Simulation summary

Compound & Space group & System & Theory & Remark & Result & observed \\
\hline
KMgBi & P4/nmm & (100) surface, 12.2 Å film & r²SCAN & - & calculated direct band gap 0.811 eV & bulk KMgBi (P4/nmm): band gap 0.02 eV (single crystal, 5.2 K, scanning tunnelling spectroscopy) \\
Hf$_2$ZrS$_3$Se$_3$ & - & 2D slab & GGA-PBEsol & - & electron affinity χ 5.14 eV & - \\
hexagonal-diamond Ge & - & neutral Ge self-interstitial ($\mathrm{Ge_{i}}$), 48 atoms/cell & HSE & doubtful & total magnetic moment per cell 0.068 μB & - \\
Ga$_4$AlP$_2$As$_3$ & Cm, no. 8 & - & GFN1-xTB (tight binding) & - & atomic volume 22.9 Å^3/atom & - \\